First-principles data

FeB-type ZrSi, biaxial ε_∥ = -0.8%, (001) plane | AM05 | density of electronic states g(E) within roughly 0.2 eV on either side of the Fermi level: 0.259 states/eV per atom
monoclinic WV3Si2Ge2 (Pm, no. 6), sheared by +4.5% between the [010] and [100] axes | optB88-vdW | density of electronic states g(E) within roughly 0.2 eV on either side of the Fermi level: 0.648 states/eV per atom | strain energy per atom: 0.206 meV atom⁻¹ | τ: 0.228 GPa
rutile VO2 (P42/mnm, no. 136) | rev-vdW-DF2 | density of electronic states g(E) within roughly 0.2 eV on either side of the Fermi level: 0.529 states/eV per atom | spin polarization near the Fermi level: 90.83 % | largest on-site spin moment: 1.027 μB
TaNb3C4 (Cmmm), +2% biaxial strain in the (001) plane | rSCAN | density of electronic states g(E) within roughly 0.2 eV on either side of the Fermi level: 0.349 states/eV per atom
AuGaO2 (P3m1) | r²SCAN (remark: doubtful) | density of electronic states g(E) within roughly 0.2 eV on either side of the Fermi level: 0.253 states/eV per atom
rhombohedral Nb2CSi (R-3m, no. 166) | optB86b-vdW | density of electronic states g(E) within roughly 0.2 eV on either side of the Fermi level: 0.674 states/eV per atom | avg. Fermi velocity v_F: 4.888 10⁵ m/s
TiTa2Si6 (C222) | DFT-LDA | density of electronic states g(E) within roughly 0.2 eV on either side of the Fermi level: 0.229 states/eV per atom
zeta′-Ag2Ga, biaxial ε_∥ = +0.5%, (0001) plane | WC (remark: doubtful) | density of electronic states g(E) within roughly 0.2 eV on either side of the Fermi level: 0.295 states/eV per atom
hexagonal InP (P-6m2, no. 187) | WC | density of electronic states g(E) within roughly 0.2 eV on either side of the Fermi level: 0.495 states/eV per atom | avg. Fermi velocity v_F: 8.498 10⁵ m/s
hexagonal ordered Ni2Ge0.5Si0.5 (P-6m2, no. 187) | GGA-PBE | density of electronic states g(E) within roughly 0.2 eV on either side of the Fermi level: 0.578 states/eV per atom
orthorhombic Mn2Ni2N (Cmmm, no. 65), pressurized to 12 GPa | WC | density of electronic states g(E) within roughly 0.2 eV on either side of the Fermi level: 0.719 states/eV per atom | spin polarization near the Fermi level: -25.00 % | largest on-site spin moment: 2.301 μB
Sn5GeSi4 (R3m), +2% biaxial strain in the (11-20) plane | GGA-PBEsol | density of electronic states g(E) within roughly 0.2 eV on either side of the Fermi level: 0.200 states/eV per atom | strain energy per atom: 5.975 meV atom⁻¹ | mean in-plane normal stress in the tension-positive convention: 1.819 GPa
β-AlCo | r²SCAN | density of electronic states g(E) within roughly 0.2 eV on either side of the Fermi level: 0.346 states/eV per atom | VRH shear modulus G: 134.2 GPa | Hill Young's modulus E_H: 329.0 GPa | elastic stiffness c11: 333.2 GPa | elastic stiffness c12: 132.9 GPa | elastic stiffness c44: 163.3 GPa; vs experiment: Young's modulus 294 GPa (B2)
ordered W0.5Mo0.5TeS, ultrathin sheet | r²SCAN | density of electronic states g(E) within roughly 0.2 eV on either side of the Fermi level: 0.319 states/eV per atom
tetragonal GeAs2S2Te2 (I-4m2, no. 119) | GGA-PBEsol | density of electronic states g(E) within roughly 0.2 eV on either side of the Fermi level: 0.324 states/eV per atom
tetragonal Pb2HgSeTe2 (I4mm, no. 107) | r²SCAN | density of electronic states g(E) within roughly 0.2 eV on either side of the Fermi level: 0.400 states/eV per atom
hexagonal ordered Si0.5Ge0.5 (P63/mmc, no. 194) | r²SCAN | density of electronic states g(E) within roughly 0.2 eV on either side of the Fermi level: 0.342 states/eV per atom | avg. Fermi velocity v_F: 11.62 10⁵ m/s | ΔE relative to C2/m: 456.9 meV atom⁻¹
rock-salt YSb (Fm-3m) | GGA-PBE | density of electronic states g(E) within roughly 0.2 eV on either side of the Fermi level: 0.144 states/eV per atom | direction-averaged Drude plasma frequency: 2.506 eV | orientation-averaged ρλ product: 56.50 10⁻¹⁶ Ω m²
monoclinic InAlNSb (Cm, no. 8) | vdW-DF-cx | density of electronic states g(E) within roughly 0.2 eV on either side of the Fermi level: 0.239 states/eV per atom
orthorhombic W3GeSn5 (Fmm2, no. 42) | GGA-PBE | density of electronic states g(E) within roughly 0.2 eV on either side of the Fermi level: 0.302 states/eV per atom
trigonal Zr2CN (P-3m1, no. 164) | r²SCAN | density of electronic states g(E) within roughly 0.2 eV on either side of the Fermi level: 0.300 states/eV per atom | avg. Fermi velocity v_F: 5.352 10⁵ m/s
B8 FeO (P63/mmc) | GGA-PBE | density of electronic states g(E) within roughly 0.2 eV on either side of the Fermi level: 0.802 states/eV per atom | avg. Fermi velocity v_F: 1.857 10⁵ m/s | largest on-site spin moment: 3.195 μB; vs experiment: FeO (Fm-3m): ordered moment 4.03 μB (for Fe, for the composition Fe₀.₉₉O, at 8 K, by neutron diffraction, on a powder)
CaCu5-type YCu5 | revTPSS (remark: doubtful: the average over energy may be far from the value at the Fermi level itself, and can even change the other way) | density of electronic states g(E) within roughly 0.2 eV on either side of the Fermi level: 0.564 states/eV per atom
NbMoS4, ultrathin sheet, biaxial strain ε_∥ = +2% | DFT-LDA | density of electronic states g(E) within roughly 0.2 eV on either side of the Fermi level: 0.441 states/eV per atom | strain energy per atom: 10.28 meV atom⁻¹ | average in-plane stress σ_2D (+ tensile, − compressive): 2.967 N/m
hexagonal Be3InPAs2 (P-6m2, no. 187) | revPBE | density of electronic states g(E) within roughly 0.2 eV on either side of the Fermi level: 0.300 states/eV per atom
CoNi3Al4 (P4/mmm), at 6 GPa | rSCAN | density of electronic states g(E) within roughly 0.2 eV on either side of the Fermi level: 0.415 states/eV per atom
hexagonal NbWSe4 (P-6m2, no. 187) | GGA-PBE | density of electronic states g(E) within roughly 0.2 eV on either side of the Fermi level: 0.456 states/eV per atom
orthorhombic AlB3N3Sb (Pmm2, no. 25) | r2SCAN+D3(BJ) | density of electronic states g(E) within roughly 0.2 eV on either side of the Fermi level: 0.107 states/eV per atom
trigonal GePbCSn (P3m1, no. 156) | r²SCAN | density of electronic states g(E) within roughly 0.2 eV on either side of the Fermi level: 0.540 states/eV per atom | avg. Fermi velocity v_F: 6.206 10⁵ m/s
tetragonal Nb6PtPd (P4/mmm, no. 123), in the W6PtPd lattice | GGA-PBE | density of electronic states g(E) within roughly 0.2 eV on either side of the Fermi level: 1.172 states/eV per atom
monoclinic Au3Cd2 (C2/m, no. 12) | optB88-vdW | density of electronic states g(E) within roughly 0.2 eV on either side of the Fermi level: 0.265 states/eV per atom
rhombohedral InGaNSb (R3m, no. 160), biaxial ε_∥ = +0.8%, (0001) plane | GGA-PBE | density of electronic states g(E) within roughly 0.2 eV on either side of the Fermi level: 0.219 states/eV per atom